[DFT-r2SCAN] Sc3Hf6Co8 [I4/mmm]: largest site-resolved magnetic moment = 1.40 Bohr magnetons, μ0M = 0.27 T, absolute DOS spin polarization at EF = 21 %, energy by which FM order is favored over the best competing order = 7 meV per magnetic atom
[the study of adsorption in HSE06+D4 (starting from r2SCAN's structures)] low-temperature magnesium nickel hydride(111) surface, slab: large: ΔE_ads(CO) at the HSE06-D4 level = -0.38 eV
[DFT-r2SCAN] Al1 Ba1 Hf1 La1 O6 [F-43m]: heat of formation = -3.56 eV atom⁻¹
[r2SCAN+U] Rb7Mo3O13 [P-1] (remark: the magnetic order is undecided): largest site-resolved magnetic moment = 0.93 Bohr magnetons, μ0M = 0.02 T, energy by which FM order is favored over the best competing order = 0.0 meV per magnetic atom
[optB86b-vdW] ZrSe2 [Fd-3m]: ρ_calc = 5.39 g cm⁻³, energy above the convex hull of competing phases = 12 meV/atom, electronic DOS g(EF) = 0.02 per eV per atom [experiment: ZrSe2 (P-3m1): density 5.47 g/cm³]
[DFT-r2SCAN] Si2 Ti3 [P63/mmc]: heat of formation = -0.79 eV atom⁻¹
[DFT-r2SCAN] La8 N16 Sr1 Zr7(103) surface [P-1]: surface energy = 0.87 J m-2
[DFT-r2SCAN] Gd2B5 [P21/c]: B0 = 127 GPa
[DFT-r2SCAN] La2AlB10 [I-4m2]: shear modulus of elasticity = 87 GPa, elastic modulus = 215 GPa
[DFT-r2SCAN] Ge2 Pd4 Ra1 Si2 Y1 [P4/mmm]: ρ_calc = 7.77 g cm⁻³, E_coh per atom = 4.67 eV atom⁻¹, electronic DOS g(EF) = 0.488 per eV per atom
[r2SCAN+rVV10] Br18 Cs6 Pb5 Tl1(111) surface [P-1] (remark: may be polar): surface energy = 0.26 J m-2
[DFT-r2SCAN] orthorhombic BaZn2As2: mean atomic volume = 23.2 Å³ per atom [experiment: volume 23.19 Å³/atom (diffraction)]
[the study of a defect (r2SCAN+rVV10, against HSE06's band edges)] Ga1 O3 Sb1 [R-3], N replacing O: mid-gap defect formation energy in the most favourable chemical-potential limit = 2.75 eV
[DFT-r2SCAN] Al3 Ca3 Ge2 O14 Ta1 [P321]: self-trapped hole (STH) binding energy = 1.08 eV, self-trapped hole level depth = 2.63 eV
[r2SCAN+rVV10] ordered Mg0.8Cd0.2S [C2/m]: magnetization M = 0.00 μB per atom
[r2SCAN+rVV10] I4 Mg3 Sn1 Te2 [R-3m]: magnetization M = 0.00 μB per atom
[DFT-r2SCAN] full-Heusler Co2MnGe(110) surface (remark: on (110), next to Co and Mn): r2SCAN dissociative adsorption energy of NH3 (adjacent fragments) = -1.03 eV
[DFT-HSE06] FeSiN2 [Pna21]: computed min. direct gap = 3.49 eV
[r2SCAN+U] ordered Cs0.5Li0.5Ni6SbO9 [Cm]: ρ_calc = 5.77 g cm⁻³, energy above the convex hull of competing phases = 29 meV/atom
[r2SCAN+rVV10] Eu1 Ge6 I1 In11 Te35 [P1] (remark: the magnetic order is undecided): magnetization M = 0.13 μB per atom
[band alignment in G0W0 (on r2SCAN's bands)] Ca1 Mg1 O12 Pb2 Te2(110) surface [I41md]: IP (G0W0) = 9.10 eV, depth of the G0W0 conduction band minimum below the vacuum level at the most stable surface = 6.95 eV
[DFT-r2SCAN] zirconium monosilicide [Immm]: surface energy weighted by Wulff facet area fractions = 1.34 J m-2, surface area fraction of the dominant form on the equilibrium crystal shape = 40 %, flatness of the Wulff construction = 1.47, elongation of the equilibrium morphology = 1.03, sphericity of the Wulff shape = 0.84, nanoparticle formation energy (size 5 nm) = -0.719 eV atom⁻¹
[DFT-r2SCAN] ordered Na1.5Li0.5ZrO3 [C2/m]: B0 = 95 GPa
[DFT-r2SCAN] Bi4 Mn4 Ni1 [P-1]: heat of formation = 0.01 eV atom⁻¹
[DFT-r2SCAN] Sc2Te [P4/nmm]: shear modulus of elasticity = 40 GPa, elastic modulus = 102 GPa
[DFT-r2SCAN] Ge3 Ir2 K2 Pt1 [Cmcm]: heat of formation = -0.40 eV atom⁻¹
[DFT-HSE06] Ag3 P1 Se4 [Pmn21]: mean atomic volume = 25.3 Å³ per atom
[DFT-r2SCAN] Bi1 La4 N1 O1 Sn1 [Pmn21]: heat of formation = -1.71 eV atom⁻¹
[DFT-r2SCAN] Pd5 Ti2 [C2/c]: heat of formation = -0.56 eV atom⁻¹
[DFT-r2SCAN] Bi1 V2 W3 [I4/mmm]: magnetization M = 0.22 μB per atom
[an optimally tuned hybrid with spin-orbit coupling] Al1 Li1 Mg2 Te4 [I-42m]: computed energy gap = 3.82 eV
[DFT-HSE06] Ag2 Nb1 Rb1 S4 [I-42m]: computed min. direct gap = 1.54 eV, computed band gap including spin-orbit coupling = 1.53 eV, ρ_calc = 4.13 g cm⁻³, energy above the convex hull of competing phases = 74 meV/atom